| Compound | Symmetry | Case | Method | Remark | Result | measured |
|---|---|---|---|---|---|---|
| In3Sb2Te | P63/mmc | - | r²SCAN | - | volume 28.9 Å3/atom | - |
| Ag3VSe4 | No. 215 | - | HSE06 | - | theoretical bandgap energy 1.60 eV | - |
| MnNi5Cu2 | No. 139 | at 8 GPa | PBEsol | - | density of states within about 0.2 eV of the Fermi energy 1.152 states/eV per atom; spin polarization P close to the Fermi level -0.53 %; maximum spin magnetic moment on a single atom 2.771 μB | - |
| C16H6S6 | No. 15 | at 2 GPa | r2SCAN+D4 | - | volume 11.4 Å3/atom | C16H6S6 (C2/c) at ambient pressure: volume 12.73 Å³/atom (160 K, diffraction) |
| SnSiO4 | No. 149 | P312 order with 12% unlike pairs | PBEsol | - | formation energy from the elements -2.08 eV per atom | - |
| gallium(III) sulfide | No. 8 | +0.8% uniaxial strain along [001] | MACE-MPA-0 (machine-learned potential) | - | strain energy per atom 0.169 meV/atom; σ (uniaxial, tension positive) 0.266 GPa | - |
| CaMn2Sb2 | No. 164 | +2% biaxial strain in the (0001) plane | LDA | not the ground state | density of states within about 0.2 eV of the Fermi energy 1.333 states/eV per atom; spin polarization P close to the Fermi level -50.32 %; maximum spin magnetic moment on a single atom 3.761 μB | unstrained CaMn2Sb2 (P-3m1): ordered moment 3.4 μB (for Mn, neutron diffraction) |
| ScIn3N4 | No. 215 | - | PBEsol | - | bulk modulus B 140 GPa | - |
| Li2SnS2Se | No. 36 | - | r²SCAN | - | volume 23.3 Å3/atom | - |
| silicon disulfide | No. 194 | - | PET-MAD-S 1.6 (machine-learned potential) | doubtful: it includes the strain energy of another functional's geometry | energy per atom referenced to the P6322 structure 341.4 meV/atom | - |
| MgYCu2 | P63/mmc | at 5 GPa | HSE06 | - | density of states within about 0.2 eV of the Fermi energy 0.551 states/eV per atom | - |
| NbGe7C8 | No. 156 | - | r²SCAN | - | formation energy from the elements 0.32 eV per atom | - |
| Ba3FeSn2O9 | No. 164 | - | LDA (VWN) | - | density of states within about 0.4 eV of the Fermi energy 0.185 states/eV per atom; spin polarization P close to the Fermi level 3.94 %; maximum spin magnetic moment on a single atom 3.112 μB | - |
| Mg7MnO8 | No. 123 | - | HSE06 | - | maximum spin magnetic moment on a single atom 4.547 μB | - |
| Na2H11PO8 | Pmn21 | -1.5% uniaxial strain along [100] | r2SCAN+D3(BJ)-ATM | - | volume 9.2 Å3/atom | unstrained Na2H11PO8 (Pmn21): volume 9.40 Å³/atom (diffraction) |
| KAc2OsSe6 | No. 225 | - | HSE06 | doubtful: it includes the strain energy of another functional's geometry | formation energy from the elements -0.91 eV per atom | - |
| Cs2Li4ReO6 | No. 164 | - | HSE06 | - | total magnetic moment per atom 0.08 μB/atom | - |
| Na2Li2TiS2O2 | No. 12 | - | mBJ | - | strong-absorption onset (α = 10 μm⁻¹) 2.445 eV; spectral reflectance at 589 nm 17.25 %; index of refraction n for 589 nm light 2.394; k (589 nm) 0.232; index of refraction n for 193 nm light 1.735; k (193 nm) 0.361 | - |
| Mo6Pt7 | R-3m | on the lattice of Ta6Pt7 | AM05 | - | density of states within about 0.4 eV of the Fermi energy 0.951 states/eV per atom | - |
| LiCoC4O4 | No. 215 | at 2 GPa | PET-OMat-S (machine-learned potential) | - | volume 16.8 Å3/atom | - |
| Cs3Ag2I | P4/mmm | -1.5% uniaxial strain along [100] | r²SCAN | - | theoretical direct band gap 1.155 eV | - |
| B2 TiRu | No. 221 | - | PBEsol+DMFT | - | theoretical bandgap energy 0.00 eV | band gap 0 eV (B2, a metal, no gap) |
| Ag6Cu | No. 12 | +1.8% shear strain between [100] and [010] | GFN1-xTB (tight binding) | - | strain energy per atom 0.544 meV/atom; tangential stress 0.549 GPa | - |
| Ta4MoSSe9 | No. 160 | - | r2SCAN+rVV10 | - | formation energy from the elements -0.92 eV per atom | - |
| Ta2InSe2S2 | No. 9 | Cc order with 71% unlike pairs | N12 | doubtful: it includes the strain energy of another functional's geometry | formation energy from the elements -0.83 eV per atom | - |
| PdAu6Sn | I4/mmm | on the lattice of PdAu6Ga | HISS+SOC | - | density of states within about 0.2 eV of the Fermi energy 0.198 states/eV per atom | - |
| Ge3C | No. 44 | - | rev-vdW-DF2 | - | volume 17.3 Å3/atom | - |
| Mn4ZnGaC2 | P-6m2 | - | PBEsol+SOC | - | density of states within about 0.2 eV of the Fermi energy 0.599 states/eV per atom; maximum spin magnetic moment on a single atom 2.214 μB; largest absolute orbital contribution to an atom's magnetic moment 0.019 μB | - |
| ScIn2YN4 | No. 25 | on the lattice of ScGa2YN4 | r²SCAN | - | theoretical bandgap energy 1.57 eV | - |
| W3Mo5 | No. 44 | - | r²SCAN | - | volume 15.7 Å3/atom | - |
| SmMn2Ga2 | No. 139 | - | PBEsol | not the ground state | density of states within about 0.2 eV of the Fermi energy 2.566 states/eV per atom; spin polarization P close to the Fermi level 47.93 %; maximum spin magnetic moment on a single atom 5.386 μB | - |
| Zr3TiS8 | No. 65 | - | WC | doubtful: it includes the strain energy of another functional's geometry | formation energy from the elements -1.42 eV per atom | - |